PBEsol run on Bi4GeHg2Sn [I-4, no. 82] finished: mean atomic volume = 36.1 A^3/atom
SevenNet-l3i5 (machine-learned potential) run on lutetium vanadium selenide LuVSe4 [I41/a, no. 88] finished: mean atomic volume = 23.7 A^3/atom
PBEsol run on vanadium tungsten boride VW2B2 [P4/mbm, no. 127] finished: mean atomic volume = 10.7 A^3/atom
HSE03 run on Au2CuSn [R3m] finished: mean atomic volume = 19.2 A^3/atom
HSE12s run on L12 CoPt3 finished: mean atomic volume = 14.8 A^3/atom; vs observed: volume 14.06 Å³/atom (diffraction)
MACE-MPA-0 (machine-learned potential) run on Zn2SnO4 [Imma] finished: mean atomic volume = 12.1 A^3/atom
PBEsol run on β-NaS, +3% biaxial strain in the (0001) plane finished: mean atomic volume = 22.6 A^3/atom; vs observed: unstrained NaS (R-3m): volume 26.23 Å³/atom (diffraction)
PBEsol run on AgBiF2Se [Cmcm, no. 63] finished: mean atomic volume = 21.3 A^3/atom
HSE06 run on Sr3Al2As3P [C2], -1.2% uniaxial strain along [100] finished: mean atomic volume = 26.3 A^3/atom
BEEF-vdW run on Ag2HgS2Se2Sn [Fmm2, no. 42], -1.2% biaxial strain in the (001) plane finished: mean atomic volume = 27.9 A^3/atom
N12-SX run on β-HgS [F-43m, no. 216] finished: mean atomic volume = 25.9 A^3/atom; vs observed: volume 25.05 Å³/atom (diffraction)
optB88-vdW run on calcium zinc phosphide CaZn2P2 [P-3m1, no. 164] finished: mean atomic volume = 19.5 A^3/atom; vs observed: volume 19.31 Å³/atom (diffraction)
LDA run on As2O2Te [I4/mmm, no. 139] finished: mean atomic volume = 15.2 A^3/atom
r2SCAN run on MgNb2Ni3 [P4/mmm], -1.6% biaxial strain in the (001) plane finished: mean atomic volume = 13.7 A^3/atom
r2SCAN run on MgZn2Se2Te [P3m1] finished: mean atomic volume = 26.0 A^3/atom
SevenNet-0 (machine-learned potential) run on TaRu3 intermetallic [P63/mmc, no. 194] finished: mean atomic volume = 14.9 A^3/atom
PET-OMAD-S+D3(BJ) (machine-learned potential) run on indium gallium aluminum antimonide In3Ga2Al2Sb7 [R3m, no. 160] finished: mean atomic volume = 30.1 A^3/atom
BLYP run on NiAs-type PtSn finished: mean atomic volume = 22.5 A^3/atom; vs observed: volume 19.81 Å³/atom (diffraction)
PBEsol run on CsLi2TaS4 [I-42m] finished: mean atomic volume = 25.3 A^3/atom
r2SCAN run on MnFeAl intermetallic [P4/nmm, no. 129] (remark: doubtful: it relaxed to a cell whose proportions differ from the given one's by over 8%) finished: mean atomic volume = 12.4 A^3/atom
r2SCAN+SOC run on Pd3Au [R-3m] finished: mean atomic volume = 15.5 A^3/atom
r2SCAN+D4 run on zincblende SZn [F-43m, no. 216], +2% uniaxial strain along [001] finished: mean atomic volume = 19.4 A^3/atom; vs observed: unstrained SZn (F-43m): volume 19.78 Å³/atom (diffraction)
MS-PBEl run on HfAgNiCu intermetallic [Pmmm, no. 47] finished: mean atomic volume = 14.9 A^3/atom
PBEsol run on orthorhombic Cu2S4SiZn, at 2.5 GPa finished: mean atomic volume = 17.1 A^3/atom; vs observed: Cu2S4SiZn (Pmn21) at ambient pressure: volume 18.26 Å³/atom (296 K, diffraction)